First-principles data

compound; space group; system; method; remark; result; expt.
BiSbTe3; #160; sheet, 1 layer; HSE06@PBE; -; computed direct gap E_g,dir 1.393 eV; -
ReSTe; #216; -; SevenNet-0 (machine-learned potential); -; mean atomic volume 22.8 Å³/atom; volume = 21.11 Å³/atom (296 K, diffraction)
Hf2ZrC2N; P3m1; neutral Zr-on-Hf antisite (next to 3 C and 3 N), under +2.4% of biaxial strain in the (0001) plane, 24-atom cell; PBE; -; "mean outward displacement of first-shell atoms from the defect site 0.019 Å; maximum host-atom displacement Δr_max 0.025 Å"; -
GaAl2P2As; #156; -; r2SCAN; doubtful: it includes the strain energy of another functional's geometry; formation energy -0.63 eV/atom; -
rutile germanium(IV) oxide; -; (100) surface plane, 8.9 Å film; r2SCAN; -; E_vac − E_CBM 6.41 eV; -
Ba3Si4; #136; cesium atom occupying a barium lattice site (site 2 of 3), 1 in 12; r2SCAN; doubtful; "total spin magnetic moment of the cell 0.800 Bohr magnetons; maximum atom-resolved spin moment 0.051 Bohr magnetons"; -
HfWC; P3m1; (11-20) surface, 4.7 Å film; SevenNet-l3i5 (machine-learned potential); -; surface formation energy 3.01 J/m^2; -
Zr4TaC5; #139; -; PBEsol; -; bulk modulus B_0 257 GPa; -
NbWCN; #8; -; CHGNet 0.3.0 (machine-learned potential); -; mean atomic volume 10.9 Å³/atom; -
In2S3 (diindium trisulfide); #167; (10-11) surface plane, 8.2 Å film; PBE; -; surface formation energy 0.06 J/m^2; -
Pt2SSe2Te; #6; antimony atom occupying a tellurium lattice site, 1 in 4; PBE+D3(BJ); -; energy of substitution -0.09 eV; -
TiSiC2; #156; neutral titanium-on-silicon antisite defect (site 2 of 2), under -1.5% of biaxial strain in the (0001) plane (on the ordered crystal's own axes), 32-atom cell, from the pure elements; LDA; doubtful: it includes the strain energy of another functional's geometry; defect formation energy 0.57 eV; -
ZnSnO3 (zinc tin trioxide); #12; (001) surface plane, 5.9 Å film; MACE-MPA-0 (machine-learned potential); -; surface formation energy 0.66 J/m^2; -
Mn2BiAs; #187; (11-20) surface plane, 3.8 Å film; WC; -; magnetization M 1.56 Bohr magnetons per atom; -
AlBN2; #8; (010) surface plane, 6.8 Å film; HSE06@PBE; -; E_vac − E_CBM 2.37 eV; -
half-Heusler LiMgAs; -; (110) surface plane, 4.4 Å film; PBE; -; surface formation energy 0.60 J/m^2; -
ordered ZnS0.75Se0.25; #6; indium atom occupying a zinc lattice site (site 1 of 4), 6.25% In; PBEsol; -; "unit-cell parameter a 6.359 Å; lattice parameter b 3.863 Å; cell length c 6.696 Å; average distance from the dopant site to its 4 nearest neighbors 2.629 Å; relative change in volume per atom 2.758 %"; -
VF3; R-3c; Hf substituting for V, 12.5% Hf; BLYP; -; "total spin magnetic moment of the cell 15 Bohr magnetons; maximum atom-resolved spin moment 2.052 Bohr magnetons"; -
orthorhombic lithium magnesium nitride; -; neutral lithium-on-magnesium antisite defect, 24-atom cell; HSE06; -; "computed largest eigenvalue gap in the neighborhood of the Fermi level 3.422 eV; computed ε(lowest unoccupied) − ε(highest occupied) 0.000 eV"; undoped LiMgN (alloy, Fm-3m): band gap = 3.3 eV
PdCoO2 delafossite; -; (11-20) surface plane, 7.0 Å film; PBEsol; -; "average nearest-neighbour interatomic distance 1.879 Å; geometric slab thickness excluding atomic radii 5.588 Å; smallest interatomic separation 1.826 Å"; -
Pd2Ni3; -; (100) film, about 7 Å thick ({211} on the underlying cubic axes); PBEsol; -; "near-Fermi-level density of states (DOS, window half-width ≈ 0.2 eV) 1.696 states/eV per atom; degree of spin polarisation around E_F -80.52 %; maximum atom-resolved spin moment 0.882 Bohr magnetons"; -
InAl5N6; P3m1; Ge substituting for Al (site 1 of 5), 1 in 20; r2SCAN; -; "computed largest eigenvalue gap in the neighborhood of the Fermi level 1.624 eV; computed ε(lowest unoccupied) − ε(highest occupied) 0.000 eV"; -
Na2O (sodium monoxide); #225; (111) surface plane, 12.8 Å film; HSE06@PBE; -; computed direct gap E_g,dir 3.029 eV; -
ordered Hf0.5Zr0.5S3; #6; sheet, 2 layers; PW91; doubtful; E_vac − E_CBM 5.08 eV; -
LiTiO2; #141; neutral lithium-site vacancy, 32-atom cell; PBE; -; near-Fermi-level density of states (DOS, window half-width ≈ 0.4 eV) 0.358 states/eV per atom; -
NbMoSe4; Pmmn; sheet, 2 layers; vdW-DF2; -; near-Fermi-level density of states (DOS, window half-width ≈ 0.2 eV) 0.655 states/eV per atom; -
TiTaCoAl3; #38; (010) surface plane, 7.5 Å film; MACE-MPA-0 (machine-learned potential); -; surface formation energy 1.78 J/m^2; -
Ga2TeSe; P3m1; -; PBE+D4; -; electron effective mass m* 0.07 m_e; -
hcp elemental cadmium; -; substitutional tin impurity, under +2% of biaxial strain in the (0001) plane, 1 in 36; PBE; -; "unit-cell parameter a 3.096 Å; cell length c 5.304 Å; average distance from the dopant site to its 12 nearest neighbors 3.189 Å; relative change in volume per atom 1.536 %"; -
ferroelectric lithium metatantalate; -; -; PBE; -; static k value 43.1; static permittivity = 47 (LiNbO3 type, single crystal, at 1 kHz)
InScO3; #155; neutral indium-site vacancy, 40-atom cell, from the pure elements; PBEsol; -; defect formation energy 8.39 eV; -
Sb2S3 (diantimony trisulfide); #12; sheet, 1 layer; PBE+D3(BJ); -; ionisation energy 6.08 eV; -